[r2SCAN+rVV10] triclinic C16H16N2O2S (space group #2): volume = 9.4 Å³ per atom
[r2SCAN+U] triclinic MgNb4VO12 (space group #1): volume = 12.2 Å³ per atom
[r2SCAN+rVV10] monoclinic AuTe2Br (space group #8): volume = 29.8 Å³ per atom
[r2SCAN+rVV10] monoclinic C2H4N4O (space group #14): volume = 9.4 Å³ per atom [experiment: volume 10.02 Å³/atom (100 K, diffraction)]
[r²SCAN] SrRh2GaGe (space group P4/nmm): volume = 18.7 Å³ per atom
[r²SCAN] orthorhombic LiMnNp2O8 (space group #65): volume = 12.0 Å³ per atom
[r2SCAN+rVV10] monoclinic Bi3Se2S2 (space group #12): volume = 29.3 Å³ per atom
[r2SCAN+rVV10] Sr4PSe2Br (space group P2/m): volume = 30.6 Å³ per atom
[r2SCAN+rVV10] tetragonal MgHgSe2 (space group #122): volume = 27.4 Å³ per atom
[r2SCAN+rVV10] triclinic C5H4BaN2O5 (space group #2): volume = 10.6 Å³ per atom
[r²SCAN] Li8Nb2O9 (space group P-1): volume = 9.5 Å³ per atom
[r²SCAN] tetragonal LaNiPdSn2 (space group #129): volume = 21.3 Å³ per atom
[r²SCAN] tetragonal TaCo4Ga3 (space group #139): volume = 12.3 Å³ per atom
[r2SCAN+rVV10] triclinic UTe2Br6 (space group #2): volume = 34.8 Å³ per atom
[r²SCAN] orthorhombic Mn2CoSn (space group #44): volume = 15.1 Å³ per atom
[r2SCAN+rVV10] monoclinic RaAcAgS3 (space group #12): volume = 28.6 Å³ per atom
[r²SCAN] tetragonal HfRh2Pd (space group #123): volume = 15.2 Å³ per atom
[r²SCAN] tetragonal Hf5Fe4Ni (space group #123): volume = 15.6 Å³ per atom
[r²SCAN] Mg4PdAgAu2 (space group R-3m): volume = 17.1 Å³ per atom
[r²SCAN] hexagonal Mg2PdAl (space group #194): volume = 18.0 Å³ per atom
[r²SCAN] YNi4In8 (space group I4/mmm): volume = 18.5 Å³ per atom
[r²SCAN] tetragonal La3MgPd12 (space group #123): volume = 17.7 Å³ per atom
[r²SCAN] rhombohedral CoTi3Se6 (space group #148): volume = 19.9 Å³ per atom
[r²SCAN] orthorhombic indium metal (space group #70): volume = 26.4 Å³ per atom [experiment: In (I4/mmm): volume 26.02 Å³/atom (diffraction)]
[r²SCAN] La2RhGa7 (space group P-4m2): volume = 19.7 Å³ per atom
[r2SCAN+U] LiNbO3-type lead nickelate: volume = 11.8 Å³ per atom
[r2SCAN+rVV10] K5AuPoO2 (space group P4/mmm): volume = 29.7 Å³ per atom
[r2SCAN+U+rVV10] monoclinic InTi2Cl8 (space group #12): volume = 30.0 Å³ per atom
[r2SCAN+U+rVV10] monoclinic Cu3(SeO3)2F2 (space group #12): volume = 13.1 Å³ per atom
[r²SCAN] rhombohedral Cs2TlIn3F12 (space group #166): volume = 19.4 Å³ per atom
[r²SCAN] orthorhombic BaCaSi (space group #62): volume = 33.1 Å³ per atom
[r²SCAN] monoclinic Na2LiSc3Se6 (space group #12): volume = 22.3 Å³ per atom